Formula & Space group & Case & Functional & Remark & Highest phonon wavenumber at q = 0 (without LO–TO splitting) [cm⁻¹] & experimental value \\
\hline
magnesium silicon nitride (MgSiN₂) & P3m1, No. 156 & under 12 GPa & PBEsol & without LO-TO splitting & 1087 & MgSiN2 (wurtzite-derived orthorhombic, Pna21) at ambient pressure: highest zone-centre phonon 1026 cm⁻¹ (powder, Raman) \\
indium gallium aluminum arsenide (InGa₂Al₂As₅) & Imm2, No. 44 & - & SevenNet-l3i5 (machine-learned potential) & without LO-TO splitting & 342 & - \\
alpha-diplatinum silicide & - & +3.6% equibiaxial strain in (110), other strain components zero & PBEsol & without LO-TO splitting & 286 & - \\
HfCo₃ intermetallic & R3̄m, No. 166 & - & PET-OMat-S (machine-learned potential) & without LO-TO splitting & 234 & - \\
TaSe2 & - & sheet, -1% biaxial strain in its plane & PBEsol & without LO-TO splitting & 266 & - \\
niobium pentafluoride (NbF₅) & I4/m, No. 87 & same cell size and shape as BiF₅ & r²SCAN+D3(BJ) & without LO-TO splitting & 705 & - \\
B2 ruthenium aluminide & - & under biaxial strain of +1.2% in the (001) plane & MACE-MPA-0 (machine-learned potential) & without LO-TO splitting & 276 & - \\
zincblende indium(III) nitride & - & -2.4% equibiaxial strain in (001), other strain components zero & GFN1-xTB (tight binding) & without LO-TO splitting & 450 & InN (F-43m): highest zone-centre phonon 457 cm⁻¹ (film, Raman scattering) \\